{"formula": "BaCd2O3", "sg": "No. 164", "xc": "HSE06", "calculated energy band gap [eV]": 1.9}
{"formula": "LaBN2", "sg": "No. 166", "xc": "HSE06", "calculated energy band gap [eV]": 3.7}
{"formula": "Ni5Sn", "sg": "Cmmm", "xc": "MS-PBEl", "calculated energy band gap [eV]": 0.0}
{"formula": "Ba2SrCaS4", "sg": "P2/m", "case": "+2.25% uniaxial strain along [100], other dimensions held", "xc": "sX-LDA", "calculated energy band gap [eV]": 2.6}
{"formula": "BaAu2SiTe3Se", "sg": "No. 1", "xc": "HSEsol", "calculated energy band gap [eV]": 1.1}
{"formula": "WMn2Pt", "sg": "P4/mmm", "case": "-0.8% uniaxial strain along [110]", "xc": "PBEsol+DMFT", "calculated energy band gap [eV]": 0.0}
{"formula": "M'-lutetium tantalate", "sg": "No. 13", "case": "(100) biaxial strain, ε∥ = +2.4%, ε⊥ = 0", "xc": "HSE06", "calculated energy band gap [eV]": 5.9}
{"formula": "ordered Sc0.5Al0.5N", "sg": "No. 115", "xc": "evGW0@r²SCAN", "calculated energy band gap [eV]": 3.5}
{"formula": "perovskite potassium tantalate", "case": "-0.75% equibiaxial strain in (110)", "xc": "DD-r²SCANH", "calculated energy band gap [eV]": 4.0, "expt.": "KTaO3 (Pm-3m): band gap = 3.5 eV (n-type)"}
{"formula": "Mo4ZnInC2", "sg": "P-6m2", "xc": "HSE06", "calculated energy band gap [eV]": 0.0}
{"formula": "Ca4Bi6O13", "sg": "No. 38", "xc": "LDA", "calculated energy band gap [eV]": 1.8, "expt.": "band gap = 2.82 eV (powder, diffuse reflectance)"}
{"formula": "arsenic trioxide", "sg": "No. 62", "xc": "r²SCAN+D3(BJ)", "calculated energy band gap [eV]": 3.2, "expt.": "As2O3 (phase not stated): band gap = 4.0 eV"}
{"formula": "PtPdSe4", "sg": "No. 12", "case": "-1.5% equibiaxial strain in (100)", "xc": "mTASK", "calculated energy band gap [eV]": 0.0}
{"formula": "NiCo2SiGe", "sg": "No. 187", "case": "pressure: 12 GPa", "xc": "revTPSS", "calculated energy band gap [eV]": 0.0}
{"formula": "MoSbBi", "sg": "No. 139", "case": "(001) biaxial strain, ε∥ = +1.5%, ε⊥ = 0", "xc": "HSE06+D3(BJ)", "calculated energy band gap [eV]": 0.0}
{"formula": "Ag2Ga2SeTe3", "sg": "No. 5", "xc": "HSE06", "calculated energy band gap [eV]": 1.2}
{"formula": "Zr2MoAu", "sg": "No. 225", "xc": "BLYP+SOC", "calculated energy band gap [eV]": 0.0}
{"formula": "CaCd2ZnTe4", "sg": "No. 160", "xc": "HSE06", "calculated energy band gap [eV]": 1.8}
{"formula": "ordered MgS0.8Te0.2", "sg": "No. 119", "case": "(001) biaxial strain, ε∥ = +2%, ε⊥ = 0", "xc": "SG4", "calculated energy band gap [eV]": 1.6}
{"formula": "Ag2CuNbTe4", "sg": "No. 111", "xc": "HSE06", "calculated energy band gap [eV]": 1.6}
{"formula": "RbGaIn2Cl6", "sg": "No. 146", "xc": "mBEEF", "calculated energy band gap [eV]": 3.1}
{"formula": "K2ZnO2", "sg": "No. 139", "xc": "DD-r²SCANH", "calculated energy band gap [eV]": 5.2}
{"formula": "L12-ordered Fe3Pt", "case": "-1.5% equibiaxial strain in (111)", "xc": "LDA", "calculated energy band gap [eV]": 0.0}
{"formula": "ordered Sn0.125Si0.875", "sg": "No. 38", "xc": "HISS", "calculated energy band gap [eV]": 1.0}